Computed values

Calculations on tritantalum pentanitride (Cmcm, #63) with LAK yield a calculated band gap of 1.87 eV.
Calculations on chalcopyrite CuAlS2 (I-42d) (on the r2SCAN structure) with r2SCANh yield a calculated band gap of 3.00 eV. As measured, CuAlS2 (I-42d) has a band gap of 3.5 eV (chalcopyrite).
Calculations on ZnSc2S4 (Fd-3m, #227) (structure relaxed at the r²SCAN level) with r2SCAN0 yield a calculated band gap of 2.51 eV. Experimentally, it has a band gap of 2.07 eV (powder, diffuse reflectance).
Calculations on chromium heminitride (P-31m, #162) with PBE0 yield a calculated band gap of 0.00 eV. Experimentally, Cr2N (P-31m) has a band gap of 0 eV (metallic, no gap).
With r2SCAN0, we obtain for Ba5(BO3)3F (Pnma, #62) a calculated band gap of 6.71 eV. Experimentally, Ba5(BO3)3F (Pnma) has an optical gap of 5.3 eV (orthorhombic, Sr5(BO3)3F type, single crystal, 300 K, optical absorption).
With r2SCANh, we obtain for Na3MoO4Cl (P4/nmm, #129) (structure relaxed at the r²SCAN level) a calculated band gap of 5.66 eV.
Calculations on Bi12TiO20 (I23, #197) (structure relaxed at the r²SCAN level) with QSGW with the vertex yield a calculated band gap of 4.43 eV. Experiment gives Bi12TiO20 (I23) a band gap of 3.1 eV (optical absorption edge).
With PBE0, we obtain for Ta2NiS5 (Cmcm) a calculated band gap of 1.24 eV. In the lab, it shows an optical gap of 0.27 eV (for direct transitions, at an unstated temperature, by infrared spectroscopy, on a single crystal).
Calculations on RbPSe6 (Pca21) with r2SCAN+D4 yield a calculated band gap of 2.16 eV.
With PBE0, we obtain for iridium(IV) selenide (Pnma, #62) (structure relaxed at the r²SCAN level) a calculated band gap of 1.34 eV. Experimentally, it has an optical gap of 1.0 eV (orthorhombic, polycrystal, p-type, approximate value).
With HISS, we obtain for rubidium tetrachloroaurate(III) (C2/c, #15) (cell and ions relaxed in r2SCAN+rVV10) a calculated band gap of 3.81 eV. In the lab, it shows an optical gap of 2.37 eV (layered ABX4 type, monoclinic, powder absorption spectroscopy).
With r2SCAN+D3, we obtain for yellow-phase caesium tin iodide a calculated band gap of 2.34 eV.
Calculations on Pb2V2O5(SeO3)2 (P-1, #2) (structure relaxed at the r²SCAN level) with r2SCAN with its own U and V yield a calculated band gap of 3.66 eV. When Pb2V2O5(SeO3)2 (triclinic) is measured, the band gap is 2.39 eV.
With r2SCANh, we obtain for Cs2CdGe3S8 (P212121, #19) a calculated band gap of 3.49 eV. Experiment gives Cs2CdGe3S8 (P212121) a band gap of 3.38 eV (orthorhombic).
Calculations on K3Ta2AsSe11 (Cc) (on the r2SCAN+rVV10 structure) with G0W0@r2SCAN, plus r2SCAN's shift by spin-orbit coupling yield a calculated band gap of 2.29 eV.
Calculations on orthorhombic perovskite terbium scandate with HSE06+D3 (remark: 4f levels left out) yield a calculated band gap of 6.41 eV. In the lab, TbScO3 (Pnma) shows a band gap of 5.61 eV (film, ellipsometry).